AgPd$_{2}$Zn [#123], started as P4/mmm / HSE / theoretical electronic band gap: 0.00 eV
InB6N4As3 [Imm2], on the lattice of InB6N4P3 / r²SCAN / theoretical electronic band gap: 0.00 eV
Ti$_{3}$Ge [#223] / HSE / theoretical electronic band gap: 0.00 eV
Sn$_{2}$SeTe [#31], on the lattice of Ge2SeTe / r²SCAN / theoretical electronic band gap: 0.00 eV
cubic hafnium(IV) nitride, -1.5% biaxial strain in the (110) plane / HSE / theoretical electronic band gap: 1.90 eV [experiment: unstrained Hf3N4 (I-43d): band gap = 2.05 eV (soft X-ray absorption and emission spectroscopy)]
BeAs$_{2}$ [#15], at 8 GPa / revPBE0 / theoretical electronic band gap: 1.69 eV
C$_{4}$H$_{12}$Br$_{4}$FeP [#216] / PBEsol+SOC / theoretical electronic band gap: 0.93 eV
GdTe$_{2}$ (gadolinium ditelluride) [#129] / GGA-PBEsol / theoretical electronic band gap: 0.00 eV
RbScTe$_{2}$ [#194] / DFT-LDA / theoretical electronic band gap: 0.64 eV
Ge$_{2}$Bi$_{2}$Te$_{5}$ [#8], +1.6% biaxial strain in the (100) plane, other dimensions held / DFT-LDA / theoretical electronic band gap: 0.18 eV
Ca$_{3}$SiO [#74], +2% uniaxial strain along [100], other dimensions held / HSE / theoretical electronic band gap: 0.57 eV [experiment: unstrained Ca3SiO (Imma): band gap = 0.87 eV (powder, diffuse reflectance)]
BaFeSeO₆ [C2], parallel magnetic moments / r²SCAN / theoretical electronic band gap: 0.90 eV